DFT results

Ca2Sb2O7 in Fd-3m by r²SCAN+U => bulk modulus 164 GPa [expt.: Ca2Sb2O7 (Imma): bulk modulus = 154.6 GPa (295 K, high-pressure X-ray diffraction to 9.23 GPa)]
ErAuO2 in R-3m by the study of doping limits (r²SCAN, against HSE06's band edges) => p-type doping limit above the VBM -0.85 eV, n-type pinning energy below the CBM 1.71 eV
(101̄1)-oriented hexagonal Ti₃N surface in No. 182 by r2SCAN => γ_surf 2.6 J/m2
monoclinic TlGeCl₃ in No. 11 by r²SCAN+rVV10 => ρ 4.56 g cm⁻³, energy relative to the most stable decomposition products -30 meV per atom, cohesive energy (E_coh) 3.17 eV/atom
orthorhombic MoOsIr₂ in No. 63 by r2SCAN => formation energy from the elements -0.3 eV/atom
rhombohedral Ba₉MnSn₉Ge₈ in No. 160 by r2SCAN => formation energy from the elements -0.6 eV/atom
Bi4S3F6 in I-43d by r2SCAN => net magnetization 0.0 Bohr magnetons per atom
(0001)-oriented rhombohedral ordered W₁.₅Mo₁.₅Al surface in No. 155 by r2SCAN => γ_surf 3.3 J/m2
orthorhombic AlSiCN in No. 31 by DD-r²SCANH => E_g^dir − E_g (DD-r2SCANH) 0.04 eV
(001)-oriented monoclinic ThIBr₃ surface in No. 12 by r²SCAN+rVV10 (remark: the crystal distorts in a learned potential) => semi-local DFT electron affinity (EA) 3.85 eV, ionisation energy I at the semilocal level 6.92 eV
orthorhombic Li₁₀Lu₁₀O₁₉ in No. 44 by HSE06 => calculated E_g 1.7 eV
Ta6AlBi in P4/mmm by PBEsol => formation energy from the elements 0.0 eV/atom
(101̄4)-oriented hexagonal YCuSb surface in No. 194 by r2SCAN => γ_surf 1.0 J/m2
triclinic Mg₁₀In₂O₁₃ in No. 2 by r2SCAN => atomic volume 10 Å³ per atom
rhombohedral In₇Ga₆SbP₁₄ in No. 146 by r²SCANh => ρ 4.51 g cm⁻³
LiBaSb in P63/mmc by r2SCAN => ρ 4.58 g cm⁻³, energy relative to the most stable decomposition products -66 meV per atom, cohesive energy (E_coh) 3.20 eV/atom